Computed values

## monoclinic PtPd$_{2}$Zn$_{6}$ (space group C2/m), -1.5% biaxial strain in the (001) plane
HSE06 results
calculated band gap: 0.00 eV

## In3GaTe2S2 (space group F222), at 1.5 GPa
WC results
calculated band gap: 0.00 eV

## monoclinic C$_{8}$H$_{4}$N$_{2}$ (space group P2$_{1}$/c), at 3 GPa
SCAN0 results
calculated band gap: 4.71 eV

## rhombohedral Ca$_{3}$Sn$_{2}$GeF$_{18}$ (space group R32)
GW (G₀W₀@r²SCAN) results
calculated band gap: 10.17 eV

## tetragonal Ta$_{8}$CP$_{3}$ (space group P422)
r2SCAN results
calculated band gap: 0.00 eV

## orthorhombic ZrNbMo$_{2}$Si$_{2}$ (space group Pmn2$_{1}$)
HSE06 results
calculated band gap: 0.00 eV

## trigonal HfTi$_{2}$SnS$_{8}$ (space group P3m1)
LDA results
calculated band gap: 0.34 eV

## tetragonal LaAu$_{2}$SbAs (space group P4/nmm), on the lattice of LaPd2SbAs
HSE06 results
calculated band gap: 0.00 eV

## tetragonal TaRh$_{3}$ (space group I4/mmm)
r2SCAN results
calculated band gap: 0.00 eV

## trigonal Ir$_{3}$Si$_{2}$ (space group P$\bar{3}$m1), +2% biaxial strain in the (0001) plane, other dimensions held
LDA results
calculated band gap: 0.00 eV

## C8H6Br4 (space group P-1), at 2 GPa
DD-RSH-CAM+SOC results
calculated band gap: 5.16 eV

## rhombohedral Ba$_{3}$Y$_{4}$O$_{9}$ (space group R3)
r2SCAN results
calculated band gap: 4.00 eV
experiment: band gap 5.59 eV (powder, diffuse reflectance)